DFT results

Compound, Symmetry, Case, Method, Remark, Result, experimental value
Li₂AuSi, "F-43m, #216", -, HSE06 hybrid DFT, -, DOS within ~0.2 eV of EF 0.219 states/eV per atom; mean Fermi velocity ⟨vF⟩ 11.31 10⁵ m/s, -
RuPt3, Pmmm, -, PBEsol+SOC, -, DOS within ~0.2 eV of EF 1.302 states/eV per atom; mean Fermi velocity ⟨vF⟩ 3.013 10⁵ m/s, -
AuCu₂Zn, "I-4m2, #119", -, r2SCAN+rVV10, -, DOS within ~0.2 eV of EF 0.278 states/eV per atom; mean Fermi velocity ⟨vF⟩ 11.68 10⁵ m/s, -
Zr₃IrCoNiAl₃, "P-6, #174", -, DFT-LDA, -, DOS within ~0.2 eV of EF 0.530 states/eV per atom, -
ZrMoSe₄, "P-6m2, #187", constrained to the TiMoSe₄ lattice, rVV10, -, DOS within ~0.2 eV of EF 0.245 states/eV per atom, -
Sc3Te2Se, P-3m1, -, r2SCAN meta-GGA, -, DOS within ~0.2 eV of EF 0.757 states/eV per atom, -
Hf₃Rh₂Pt, "P4/mmm, #123", -, r2SCAN meta-GGA, doubtful, DOS within ~0.2 eV of EF 0.846 states/eV per atom, -
ScTaN₂, "P6₃/mmc, #194", -, r2SCAN meta-GGA, -, DOS within ~0.2 eV of EF 0.019 states/eV per atom, -
V₃S₂Se₄, "P-3m1, #164", -, HSE06+D3(BJ), -, DOS within ~0.2 eV of EF 0.061 states/eV per atom; spin polarization near the Fermi level 30.67 %; highest spin magnetic moment among all atomic sites 1.404 μB, -
AuCd-type MoIr, -, ε_biax = -2% in the (001) plane, DFT-LDA, -, DOS within ~0.2 eV of EF 0.686 states/eV per atom; mean Fermi velocity ⟨vF⟩ 5.591 10⁵ m/s, -
CoPt₂Al₄, "R-3m, #166", ε_biax = -1.2% in the (0001) plane, AM05, -, DOS within ~0.2 eV of EF 0.184 states/eV per atom; energy relative to the unstrained structure 4.421 meV atom⁻¹; avg. in-plane stress (+ = tension) -4.048 GPa, -
NbPtS₃Se, "P3m1, #156", -, r2SCAN+rVV10, -, DOS within ~0.2 eV of EF 0.382 states/eV per atom, -
Mg₂ScSn, "P4/mmm, #123", at 4 GPa, HISS, -, DOS within ~0.2 eV of EF 0.270 states/eV per atom; mean Fermi velocity ⟨vF⟩ 8.546 10⁵ m/s, -
CaAg₅Si, "P4/mmm, #123", constrained to the CaPd₅Si lattice, r2SCAN meta-GGA, -, DOS within ~0.2 eV of EF 0.345 states/eV per atom, -
BaMg₂PtSi, "I4mm, #107", -, r2SCAN meta-GGA, -, "DOS within ~0.2 eV of EF 0.397 states/eV per atom; Drude plasma energy ħω_p averaged over directions 3.954 eV; Drude plasma frequency for light polarized in the basal plane 2.931 eV; bare c-axis plasma frequency ωp,c 5.452 eV; product of resistivity and electron mean free path, averaged over directions 21.64 10⁻¹⁶ Ω m²; ρ0λ within the basal plane 31.32 10⁻¹⁶ Ω m²", -
W, "Im-3m, #229", -, GGA-PBEsol, -, "DOS within ~0.2 eV of EF 0.464 states/eV per atom; mean Fermi velocity ⟨vF⟩ 8.192 10⁵ m/s; Drude plasma energy ħω_p averaged over directions 7.818 eV; product of resistivity and electron mean free path, averaged over directions 7.896 10⁻¹⁶ Ω m²", "plasma energy 6.4 eV; W (Im-3m): product of resistivity and mean free path 10.1 10⁻¹⁶ Ω m² (film, by Fuchs' model, Fuchs-Sondheimer fit of resistivity against thickness)"